DFT results

Q: What does LAK give for Zr$_{5}$Sn$_{3}$ (P6$_{3}$/mcm)?
A: The average volume per atom is 24 Å³ per atom.

Task: estimate the r²SCAN result for tetragonal Na$_{3}$PS$_{4}$ (P$\bar{4}$2$_{1}$c).
Answer: average volume per atom 21 Å³ per atom
Experimentally, it has a volume of 21.44 Å³/atom (300 K, diffraction).

Q: What does revPBE give for Eu$_{3}$S$_{4}$ (I$\bar{4}$3d)?
A: The average volume per atom is 23 Å³ per atom.
When it is measured, the volume is 22.14 Å³/atom (diffraction).

Task: estimate the HSE06 result for TmZn (Pm$\bar{3}$m).
Answer: average volume per atom 22 Å³ per atom
As measured, it has a volume of 21.70 Å³/atom (diffraction).

Q: What does AM05 give for alpha-FeP$_{4}$?
A: The average volume per atom is 14 Å³ per atom.
Experimentally, FeP4 (C2221) has a volume of 14.13 Å³/atom (diffraction).

Task: estimate the vdW-DF-cx result for Zn$_{2}$P$_{2}$S$_{6}$ (C2/m).
Answer: average volume per atom 20 Å³ per atom

Q: What does r²SCAN give for LaCuOTe (P4/nmm)?
A: The average volume per atom is 20 Å³ per atom.

Task: estimate the HSE06 result for Cd$_{2}$Re$_{2}$O$_{7}$ (Fd$\bar{3}$m).
Answer: average volume per atom 12 Å³ per atom
Experiment gives it a volume of 12.13 Å³/atom (diffraction).